r2SCAN gives Zr2Ir2Cd (space group Immm) a theoretical bandgap of 0.0 eV. HSE06 gives sodium lutetium sulfide (space group No. 166) a theoretical bandgap of 3.3 eV. HSE06 predicts that Na₇Lu₈PdS₁₆ (space group No. 12) has a theoretical bandgap of 2.2 eV. HSE06 predicts that Mg₂₆MnO₂₇ (space group No. 225) has a theoretical bandgap of 4.5 eV. r2SCAN+rVV10 gives Au2HfAl (space group Fm-3m) a theoretical bandgap of 0.0 eV. r2SCAN+rVV10 gives LaOs₂B₂ (space group No. 70) a theoretical bandgap of 0.0 eV. r2SCAN+rVV10 predicts that Ba₂AgO₂Cl (space group No. 166) has a theoretical bandgap of 3.0 eV. GW (G0W0@r2SCAN) predicts that M'-type yttrium tantalate has a theoretical bandgap of 6.3 eV. When it is measured, the optical gap is 5.1 eV (at an unstated temperature, from absorption and luminescence, on a powder). HSE06 predicts that Mg₂₆FeO₂₇ (space group No. 225) has a theoretical bandgap of 3.9 eV. GW (G0W0@HSE06) predicts that behierite (tantalum borate) (start: HSE06) has a theoretical bandgap of 6.0 eV.